Compound  Space group  Method  Result  expt.
Ti2WZn  P4/mmm  r²SCAN  average Bader charge of Ti 1.18 e; average Bader charge of W -1.41 e; average Bader charge of Zn -0.95 e  -
Cs2HfBr4F2  I4/mmm, tetragonal  r2SCAN + spin-orbit coupling  spin splitting of the valence band 0.00 meV; α (VB spin splitting) 0.00 eV Å; spin splitting of the conduction band 0.00 meV; linear spin-splitting coefficient of the conduction band 0.00 eV Å  -
Lu2Ge2O7  P-1, triclinic  r²SCAN  cell volume per atom 12.2 Å³ per atom  Lu2Ge2O7 (P41212): volume = 12.57 Å³/atom (diffraction)
ThAs  Fm-3m, cubic  r2SCAN+rVV10  volume-normalized absorption cross section of a small nanosphere in water (400–700 nm) 11 μm²/μm³; volume-normalized absorption cross section of a small nanosphere in water (700–1350 nm) 20 μm²/μm³  -
ZrPtP  P-6m2  r²SCAN  mean Zr Bader volume 13.5 Å³; mean Pt Bader volume 21.0 Å³; mean P Bader volume 16.5 Å³  -
SrB2H6  R3m, rhombohedral  r2SCAN+rVV10 shifted to the HSE06 gap  threshold energy for direct absorption of 1 per micrometer 5.64 eV; theoretical energy difference ΔE (absorption onset minus band gap) 0.01 eV; threshold energy for direct absorption of 10 per micrometer 6.20 eV; direct absorption coefficient at 589 nm 0.00 per μm; ideal PCE at 0.5 μm absorber thickness (direct transitions only) 0.0 %  -
BaZn2Al2  I4/mmm, tetragonal  r²SCAN  plasma energy 5.36 eV; root-mean-square Fermi velocity 7.32 ×10⁵ m/s; product of resistivity and mean free path 13.2 ×10⁻¹⁶ Ω m²; min. plasma freq. 5.36 eV; maximum plasma energy ħω_p 5.37 eV; ρλ product along the best axis 12.8 ×10⁻¹⁶ Ω m²  -
Li6Nb2O7  P-1  r²SCAN  electric field gradient V_zz at Nb -2.92 ×10²¹ V/m²; η_Q(Nb) 0.16; absolute value of the nuclear quadrupole coupling constant of niobium 22.6 MHz; highest ν_NQR(Nb) 3.76 MHz  -